First-principles data

SrGa2 in P6/mmm was studied in DFT-r2SCAN, where its atomic volume equals 26 A^3/atom. MgZnSe2 in P3m1 ((0001) plane strained biaxially by +1%) was studied in DFT (LDA), where its average electron effective mass equals 0.12 mₑ. Within DFT-PBEsol, cubic BAs in F-43m (+3% biaxial strain in the (001) plane, other dimensions held) is found to have a mean nearest-neighbour distance of 2.112 Å, a shortest B nearest-neighbour distance of 2.112 Å and a longest center-to-vertex distance in the B coordination polyhedron of 2.112 Å. Within HSE06@PBE, BeZnSeTe in R3m (uniaxially strained by +3% along [0001], zero transverse strain) is found to have a theoretical energy band gap of 2.2 eV. CdHgSe2 in P-4m2 was studied in DFT-PBE (remark: doubtful: it includes the strain energy of another functional's geometry), where its E_mix (ref. HgSe and CdSe, both F-43m) equals 4.449 meV atom⁻¹. ZrSiO4 in I4_1/amd (under 10 GPa pressure) was studied in DFT-PBEsol, where its G_Hill equals 109.2 GPa, its aggregate Young's modulus Y (VRH) equals 288.6 GPa, its elastic modulus C11 equals 492.2 GPa, its elastic modulus C12 equals 102.8 GPa and its elastic modulus C13 equals 181.7 GPa. When ZrSiO4 (zircon, I41/amd) at ambient pressure is measured, the shear modulus is 109 GPa (single crystal, 298 K, isotropic average, nonmetamict), the Young's modulus is 207 GPa (ceramic, 5-15% porosity), the C11 is 424.3 GPa (single crystal, 298 K, nonmetamict), the C12 is 69.7 GPa (single crystal, 298 K, nonmetamict) and the C13 is 149 GPa. Within DFT-PBEsol, MgHgS2 in P-4m2 (remark: doubtful) is found to have a low-frequency dielectric constant of 12. B1 MgO was studied in GW (G0W0 from PBE), where its theoretical energy band gap equals 7.2 eV. Experiment gives it a band gap of 7.77 eV (rocksalt, 300 K). Within DFT-PBEsol, rock-salt TiC in Fm-3m (under 6 GPa pressure) is found to have an electrical resistivity at 300 K of 11 μΩ cm. In experiments on TiC (Fm-3m) at ambient pressure, the resistivity is 58.8 μΩ cm (298 K). Mo2ZrCN2 in P3m1 was studied in PET-OMat-S (machine-learned potential), where its formation energy equals -0.5 eV/atom. Within DFT-PBEsol, clausthalite (PbSe) is found to have a theoretical energy band gap of 0.2 eV. As measured, PbSe (Fm-3m) has a band gap of 0.27 eV (powder, diffuse reflectance). TiWN in P3m1 was studied in DFT (LDA), where its theoretical energy band gap equals 0.0 eV. Within DFT-PBEsol, LiZnP in F-43m (at 4 GPa) is found to have an atomic volume of 14 A^3/atom. Experimentally, LiZnP (F-43m) at ambient pressure has a volume of 16.08 Å³/atom (diffraction). WGe2Ru in Fm-3m was studied in PET-OMAD-S (machine-learned potential), where its formation energy equals 0.1 eV/atom. CsK3Br4 in Pm-3m was studied in DFT-PBEsol, where its formation energy equals -1.8 eV/atom. Within DFT-r2SCAN, 2H-SiC in P6_3mc (wurtzite input cell) is found to have an atomic volume of 10 A^3/atom. As measured, it has a volume of 10.34 Å³/atom (diffraction). Within DFT-PBEsol, zinc-blende ZnS in F-43m (under 10 GPa pressure) is found to have an incompressibility of 121 GPa. Experiment gives ZnS (zincblende, F-43m) at ambient pressure a bulk modulus of 77.6 GPa. ZnCdSe2 in P-4m2 was studied in PET-OMAD-S (machine-learned potential), where its atomic volume equals 25 A^3/atom. Within DFT-PBEsol, half-Heusler LiMgAs is found to have a G_Hill of 37.36 GPa, an aggregate Young's modulus Y (VRH) of 89.40 GPa, an elastic modulus C11 of 96.71 GPa, an elastic modulus C12 of 25.24 GPa, an elastic modulus C44 of 38.49 GPa and a highest Gamma-point phonon wavenumber of the calculated cell of 406.5 1/cm. zinc-blende GaSb in F-43m (at 1 GPa) was studied in PET-OMAD-S (machine-learned potential), where its G_Hill equals 26.15 GPa, its aggregate Young's modulus Y (VRH) equals 67.32 GPa, its elastic modulus C11 equals 75.22 GPa, its elastic modulus C12 equals 41.48 GPa, its elastic modulus C44 equals 35.08 GPa and its Poisson's ratio from the Hill-averaged bulk and shear moduli equals 0.287. In experiments on GaSb (F-43m) at ambient pressure, the shear modulus is 34.2 GPa (isotropic average of measured elastic constants) and the C11 is 88.5 GPa (single crystal, 298 K, adiabatic). In experiments on GaSb (cubic, F-43m) at ambient pressure, the C12 is 40.4 GPa (298 K) and the C44 is 43.2 GPa. In experiments on GaSb (sphalerite, F-43m) at ambient pressure, the Poisson's ratio is 0.3. In experiments on GaSb (zincblende, F-43m) at ambient pressure, the Young's modulus is 88 GPa (isotropic polycrystal average). Within DFT-PBEsol, Mg3Sb2 in C2/m is found to have a unit cell dimension a of 7.866 Å, a b of 4.572 Å, a c-axis lattice parameter of 7.181 Å, a theoretical density of 4.070 g/cm3, a mean nearest-neighbour distance of 2.873 Å and an average distance from Sb to its 7 nearest neighbors of 2.951 Å. In the lab, Mg3Sb2 (hexagonal, P-3m1) shows a density of 3.99 g/cm³ (298 K). Within PET-MAD-S 1.6 (machine-learned potential), InW3 in Fm-3m is found to have a G_Hill of 50.89 GPa, an aggregate Young's modulus Y (VRH) of 142.8 GPa, a highest Gamma-point phonon wavenumber of the calculated cell of 195.7 1/cm and a Poisson's ratio from the Hill-averaged bulk and shear moduli of 0.403. fcc Pd ((001) plane strained biaxially by -3%) was studied in DFT-PBE, where its electronic DOS in a window of about ±0.2 eV centered on the Fermi energy equals 2.110 states/eV per atom, its average v_F equals 2.912 10⁵ m/s, its Drude plasma energy ħω_p averaged over directions equals 7.238 eV, its intraband plasma frequency ω_p (E ∥ ab) equals 7.341 eV, its Drude plasma energy ħω_p along the c axis equals 7.027 eV and its (ρλ)_avg over directions equals 4.176 10⁻¹⁶ Ω m². In experiments on unstrained Pd (Fm-3m), the plasma energy is 5.46 eV (Drude fit by eye to infrared optical constants), the plasma energy is 5.67 eV (from infrared Drude fit, optical) and the plasma energy is 6.5 eV (crystalline, Drude range up to 0.16 eV, damping 0.16 eV, optical). TiSb2 in I4/mcm (+1.5% biaxial strain in the (001) plane) was studied in DFT-PBEsol, where its strain-induced change in total energy equals 5.716 meV atom⁻¹ and its average in-plane stress (σ_xx + σ_yy)/2 (tensile > 0) equals 2.767 GPa. Within DFT-PBEsol, cubic perovskite CsHgF3 in Pm-3m is found to have a Poisson's ratio from the Hill-averaged bulk and shear moduli of 0.363, a longitudinal sound velocity v_l (polycrystalline) of 3.487 km/s, an aggregate shear-wave velocity V_S of 1.617 km/s and a Debye temperature (elastic) of 202.5 K. Within DFT-PBEsol, NiAs-type AuSn is found to have an electronic DOS in a window of about ±0.2 eV centered on the Fermi energy of 0.326 states/eV per atom, an average v_F of 11.49 10⁵ m/s, a Drude plasma energy ħω_p averaged over directions of 7.385 eV, an intraband plasma frequency ω_p (E ∥ ab) of 7.612 eV, a Drude plasma energy ħω_p along the c axis of 6.908 eV and a (ρλ)_avg over directions of 10.83 10⁻¹⁶ Ω m². Within DFT-PBEsol, zinc-blende InP in F-43m (at 1.5 GPa) is found to have a direction-averaged hole mass m_h (harmonic mean) of 0.127 mₑ. Experiment gives InP (zincblende, F-43m) at ambient pressure a hole mass of 0.6 m_e. Within vdW-DF-C09, InBPSb in R3m ((0001) plane strained biaxially by -1.5%) is found to have a direction-averaged hole mass m_h (harmonic mean) of 0.164 mₑ, a strain-induced change in total energy of 5.239 meV atom⁻¹ and an average in-plane stress (σ_xx + σ_yy)/2 (tensile > 0) of -2.599 GPa. calcite CaCO3 in R-3c (uniaxially strained by -1.5% along [0001]) was studied in DFT-PBEsol, where its mean transverse strain ε_trans equals 0.408 %. ZB GaAs ((111) plane strained biaxially by -3%) was studied in DFT-PBEsol, where its theoretical energy band gap equals 0.5 eV. Measurements on unstrained GaAs (zincblende, F-43m) find a band gap of 1.42 eV (300 K, spectroscopic ellipsometry). Within DFT-HSE06, cubic CaF2 is found to have a theoretical minimum vertical band gap of 9.757 eV. Experiment gives CaF2 (Fm-3m) a smallest direct gap of 12.1 eV (far-UV reflectance). Within PET-OMAD-S (machine-learned potential), HgAs2O6 in P-31m is found to have an elastic modulus C44 of 18.94 GPa, a Poisson's ratio from the Hill-averaged bulk and shear moduli of 0.355, a longitudinal sound velocity v_l (polycrystalline) of 5.177 km/s, an aggregate shear-wave velocity V_S of 2.454 km/s and a Debye temperature (elastic) of 362.1 K.